Calculated properties

Calculations on NbCaB4 [P6/mmm] with r2SCAN yield a C33 of 374.2 GPa, a C44 of 166.8 GPa, a Poisson's ratio (Hill) of 0.129, a longitudinal sound speed in the polycrystalline material of 9.796 km/s, a S-wave velocity of the polycrystalline material of 6.393 km/s and a Debye temperature from elastic wave velocities of 953.8 K. Calculations on C12H16CdN2S8 [C2/m] (biaxially strained by +1.6% in the (010) plane) with r²SCAN+D3(BJ) yield a longest center-to-vertex distance in the N coordination polyhedron of 1.341 Å and an out-of-plane strain normal to (010) of -1.874 %. With r2SCAN, we obtain for VTiZrN3 [P3m1] (biaxially strained by +1.6% in the (0001) plane) an a-axis lattice constant of 3.116 Å, a unit-cell parameter c of 7.322 Å, a density of 6.258 g/cc, a mean nearest-neighbor separation of 2.151 Å, a shortest N nearest-neighbour distance of 2.117 Å and a longest center-to-vertex distance in the N coordination polyhedron of 2.258 Å. Calculations on SnTa2S4Se2 [P3m1] (under biaxial strain of +2.4% in the (0001) plane, other dimensions fixed) with OFR2 yield a computed Eg of 0.0 eV. With LDA, we obtain for MoMg6 [Fm-3m] a DOS within ~0.2 eV of EF of 0.864 states/eV per atom, a Hill shear modulus of 25.32 GPa, an aggregate Young's modulus Y (VRH) of 66.15 GPa, a C11 of 75.83 GPa, a C12 of 47.42 GPa and a C44 of 37.27 GPa. Calculations on HfZnMgO4 [Cm] with r2SCAN yield a strong-absorption onset (α = 10 μm⁻¹) of 5.307 eV, a R at 589 nm of 9.691 %, a refractive index at 589 nm of 1.904, an extinction coefficient at 589 nm of 0.000 and an extinction coefficient at 193 nm of 0.696. With PET-MAD-S 1.6 (machine-learned potential), we obtain for Ti2S [P6_3/mmc] (in the Ti2Se lattice) a C44 of 74.99 GPa, a Poisson's ratio (Hill) of 0.226, a longitudinal sound speed in the polycrystalline material of 6.947 km/s, a S-wave velocity of the polycrystalline material of 4.135 km/s and a Debye temperature from elastic wave velocities of 525.6 K. Experiment gives CdNaAsO4 (Pnma) a volume of 13.66 Å³/atom (293 K, diffraction). Calculations on CdNaAsO4 [I-4] with PBEsol yield a cell volume per atom of 17 Å3/atom. When GaCo2Fe (Fm-3m) is measured, the saturation moment per atom is 1.3 μB (low temperature compared to Tc, SQUID magnetometry). With PBEsol+SOC, we obtain for GaCo2Fe [Fm-3m] a total magnetic moment per atom of 1.2 μ_B/atom. With r2SCAN, we obtain for BaSrHg2P2 [P-3m1] a computed Eg of 0.0 eV. With r²SCAN-L, we obtain for Sn4Ir3 [C2/m] (ε_[100] = -3.6%, uniaxial) a DOS within ~0.2 eV of EF of 0.526 states/eV per atom. With mBEEF, we obtain for PdMoTiZr [P4mm] a cell volume per atom of 17 Å3/atom. Calculations on MoHgF6 [P6_3/mmc] with vdW-DF2 yield an E − E(R-3) of 1.36 meV/atom. With PBEsol, we obtain for PbMgSSe [P-6m2] (remark: doubtful) a static dielectric constant κ of 35. As measured, Kr (solid, Fm-3m) at ambient pressure has a band gap of 11.61 eV. Calculations on Kr [Fm-3m] (8 GPa) with LDA yield a computed direct band gap of 7.473 eV. With r²SCAN+D3(BJ), we obtain for Ga2As2Se3Te3 [P2/m] an enthalpy of formation of -0.2 eV/atom. Calculations on AlCd2AgS4 [Aem2] with SevenNet-0 (machine-learned potential) yield an enthalpy of formation of -0.7 eV/atom. Calculations on SnZn2F6 [P-62m] with HSE06@PBE yield a computed Eg of 4.1 eV. In the lab, unstrained NbYO4 (C2/c) shows a band gap of 4.4 eV (transmittance). Calculations on tetragonal NbYO4 (biaxially strained by +2% in the (001) plane) with r2SCAN yield a computed direct band gap of 4.389 eV. With MACE-MPA-0 (machine-learned potential), we obtain for PtGaV6 [Pm-3] (remark: without LO-TO splitting) a highest-frequency Γ mode without LO–TO splitting of 191 cm⁻¹. With HSE06, we obtain for Co2Pd3 [Cmmm] (FM configuration) a total magnetic moment per atom of 1.0 μ_B/atom. With rev-vdW-DF2, we obtain for HfSn4S4Se6 [P3m1] a cell volume per atom of 25 Å3/atom. Calculations on SnGa2MgN4 [Pmm2] with r²SCANh yield a computed Eg of 1.6 eV. In experiments on AmP (Fm-3m), the volume is 23.29 Å³/atom (diffraction). With MS-B86bl, we obtain for AmP [Fm-3m] a cell volume per atom of 23 Å3/atom.